First-principles data

Compound & Space group & Case & Method & Calculated lowest direct band-gap energy E_dir [eV] & expt. \\
\hline
Al5P4As & I-4, tetragonal & -2.4% [001] uniaxial strain & DFT-PBEsol & 1.956 & - \\
CdSc4Te7 & P-3m1, trigonal & lattice parameters set to GeSc4Te7 values & PBE0 & 2.630 & - \\
alpha-cristobalite SiO2 & P41212 & +2.4% biaxial strain in the (001) plane & HSE06@PBE & 7.202 & unstrained SiO2 (P42/mnm): optical gap = 8.75 eV (single crystal, 290 K, optical absorption threshold) \\
GaAlN2 & P3m1 & -1% biaxial strain in the (11-20) plane & DFT-PBE & 2.674 & - \\
Ba3B2As4 & P212121, orthorhombic & +2% isotropic strain within the (010) plane & HSE06@PBE & 2.083 & - \\
Pb2SeTe & P3m1, trigonal & - & DFT-HSE06 & 1.500 & PbSe0.5Te0.5 (alloy, Fm-3m): band gap = 0.3 eV (300 K, optical gap) \\
Ga4As3P & P-43m, cubic & - & DFT-PBEsol & 0.527 & Ga4As3P (alloy, F-43m): band gap = 1.72 eV (film, photoluminescence) \\
Si5C4Ge & I-4 & - & HSE06@PBE & 1.805 & - \\